Computed values

Task: estimate the r²SCAN result for Ba2Ta2O7 (Imma).
Answer: calculated band gap 3.48 eV

Q: What does HSE06 give for Bi2OS2 (Cmc2_1)?
A: The calculated band gap is 2.05 eV.
Experimentally, Bi2OS2 (tetragonal layered, CeOBiS2 type, P4/nmm) has a band gap of 0.99 eV (powder, diffuse reflectance).